Computed values

ordered Sn₀.₅Ge₀.₅Pb₃ (P3m1) was studied in GGA-PBEsol, where its mean atomic volume equals 37.9 A^3/atom.
Within SOGGA, HfPd (P2₁/m) is found to have a mean atomic volume of 17.8 A^3/atom.
YSc5WO12 (P1) (-2% biaxial strain in the (001) plane) was studied in r²SCAN, where its mean atomic volume equals 11.5 A^3/atom.
Within OFR2, La₃FeSb (P4mm) is found to have a mean atomic volume of 27.7 A^3/atom.
Within PET-MAD-S 1.6+D3(BJ) (machine-learned potential), ZnCd₂Al₃Bi₃Te₃ (Cm) is found to have a mean atomic volume of 32.0 A^3/atom.
Heusler MgSnNi₂ was studied in r²SCAN-L, where its mean atomic volume equals 14.4 A^3/atom. When it is measured, the volume is 14.17 Å³/atom (diffraction).
Within HSE06, Hf₂AlSi₂ (C2/m) is found to have a mean atomic volume of 16.7 A^3/atom.
ZnGaSnSb₃ (Imm2) was studied in GGA-PBEsol, where its mean atomic volume equals 30.3 A^3/atom.